indium sesquitelluride in P-3m1, #164 was studied in HSE06+D3, where its cell volume per atom equals 29.3 A^3/atom. When In2Te3 (F-43m) is measured, the volume is 35.18 Å³/atom (diffraction).